Within r²SCAN+rVV10, NaNbO6Sr3 (No. 167) is found to have a density of 4.99 g/cm³, an energy above competing phases of -39 meV/atom and a cohesive energy of 5.84 eV/atom. N3ScTi2 (No. 71) (spin-orbit: if heavy) was studied in phonons alone in r²SCAN, at 300 K, where its phonon-limited resistivity at 300 K in r2SCAN, with any correction for spin-orbit coupling equals 19.13 μΩ cm and its mean free path of electrons at 300 K in r2SCAN, with any correction for spin-orbit coupling equals 4.9 nm. Within r²SCAN, anti-rutile dititanium nitride is found to have a net moment of 0.00 μB per atom. Within r²SCAN+rVV10, BaInSb (No. 62) is found to have a shear modulus of 18 GPa and a Young's modulus of 46 GPa. ordered Ge0.25Si0.75O2 (No. 154) was studied in r²SCAN, where its bulk modulus equals 42 GPa. Within r²SCAN, Rh5Sc3Si2 (No. 127) is found to have a bulk modulus of 170 GPa. The (101) surface of EuIrSi3 (No. 107) was studied in r²SCAN, where its surface energy equals 1.37 J/m². Within r²SCAN+rVV10, In4Sb3As (P-43m) (remark: only rough, in a semimetal) is found to have a ratio of the second-greatest to the greatest of the three principal plasma energies of 1. Ca5Sn2As6 (Pbam) was studied in r²SCAN+rVV10, where its shear modulus equals 21 GPa and its Young's modulus equals 55 GPa. Within r²SCAN+rVV10, from the elastic constants, ordered AlSb0.5P0.5 (No. 122) is found to have a longitudinal sound speed of a polycrystal of 6.00 km/s, a shear sound speed of a polycrystal of 3.40 km/s and a Debye temperature from the elastic constants of 385 K. Within r²SCAN+U, the (10-1) surface of NiO6Sr2U (No. 14) is found to have a surface energy of 1.05 J/m². Within r²SCAN, TmP (Fm-3m) is found to have a product of λ and the phonons' mean square energy in r2SCAN, with any correction for spin-orbit coupling of 96 meV² and a logarithmic mean energy of the phonons that couple in r2SCAN, with any correction for spin-orbit coupling of 27.1 meV. KInBr4 (potassium tetrabromoindate) (No. 52) was studied in a calculation of effective masses (r²SCAN on HSE06's structure, without spin-orbit coupling), where its holes' distance to the next band at their edge equals 0.09 eV. HgIn4P4S (R3m) was studied in BSE on r²SCAN, where its linear dichroism of the S K edge equals 0.07 Mb and its depth of the S K edge's first peak under the conduction band by the Bethe-Salpeter equation equals -1.4 eV. Within r²SCAN, CNTi4 (No. 74) (remark: the magnetic order is undecided) is found to have a largest atomic moment of 0.07 μB, a magnetisation of 0.07 T, a size of the spin polarisation at Fermi level of 24 % and a lead of parallel spins over the best other order of 2 meV per magnetic atom. When NbTe2 (C2/m) is measured, the volume is 26.20 Å³/atom (diffraction). 1T-niobium(IV) telluride was studied in r²SCAN+rVV10, where its volume equals 27.2 Å³ per atom.